Calculated properties

According to vdW-DF2, BiGa4Sb3 (No. 9) has a ΔH_f of -0.12 eV atom⁻¹.
At the PBE level, a sheet of BaGeO2 (on the lattice of PbGeO2) shows an ionisation energy of 3.07 eV.
At the rigid-ion Morse (force field) level, O4Sc2Zn spinel shows a volume per atom of 11.8 Å³ per atom.
According to PBE+SOC, Ca2Sn (No. 194) (on the lattice of Ca2Ge) has an electronic DOS in a window of about ±0.2 eV centered on the Fermi energy of 0.088 states/eV per atom.
According to HSE03, ZrSiO4 (Cmmm) has a computed energy band gap of 2.80 eV. In experiments on ZrSiO4 (amorphous), the band gap is 6.0 eV.
According to PBE, GeSiSn (No. 6) has a cell length a of 5.973 Å, a b-axis lattice constant of 4.204 Å, a cell length c of 12.64 Å, a density of 4.592 g/cc, an average nearest-neighbor distance ⟨d_NN⟩ of 2.500 Å and a lattice angle β of the conventional cell of 90.13 °.
According to PBEsol, θ-Al2O3 (-1% biaxial strain in the (001) plane) has a directionally averaged hole effective mass (harmonic mean) of 4.149 m_0, a strain-induced change in total energy of 2.429 meV per atom and a ⟨σ_∥⟩ (tension positive) of -3.769 GPa.
According to PBE+rVV10L, Ba2GaO6Ta (No. 123) (-1.2% biaxial strain in the (100) plane) has a volume per atom of 13.4 Å³ per atom.
At the PBE level, C3Si2 (No. 119) shows a cell length a of 2.984 Å, a cell length c of 21.44 Å, a density of 3.207 g/cc, an average nearest-neighbor distance ⟨d_NN⟩ of 1.824 Å, a shortest bond length from C to its first coordination sphere of 1.732 Å and a longest center-to-vertex distance in the C coordination polyhedron of 1.870 Å.
At the PBE level, CoSSb (No. 198) (-1% uniaxial strain along [001]) shows a volume per atom of 16.5 Å³ per atom. Experiment gives unstrained CoSSb (Pmn21) a volume of 17.15 Å³/atom (diffraction).
According to PBE, Ag5CuGaSn (No. 25) (at 5 GPa) has a cell length a of 4.613 Å, a b-axis lattice constant of 5.844 Å, a cell length c of 4.997 Å, a density of 9.755 g/cc, an average nearest-neighbor distance ⟨d_NN⟩ of 2.798 Å and a shortest bond length from Ag to its first coordination sphere of 2.765 Å.
According to PET-OMat-S (machine-learned potential), Ge3SSe2 (No. 71) (remark: without LO-TO splitting) has a top zone-centre optical mode of 171 cm-1.
According to HSE06@PBE, KNbO3 (No. 38) (+2% uniaxial strain along [100], other dimensions held) has a computed minimum vertical band gap of 4.775 eV.
According to PBE, Li2MnV3O8 (R3m) (remark: doubtful: the gap is so narrow that the bands may be inverted) has an effective mass of electrons of 1.76 m_0.
According to r2SCAN, O6SeTe (No. 51) (remark: doubtful: it includes the strain energy of another functional's geometry) has a ΔH_f of -0.32 eV atom⁻¹.
According to PBE, NbReSi4 (No. 12) (+2.4% biaxial strain in the (001) plane) has a volume per atom of 14.4 Å³ per atom.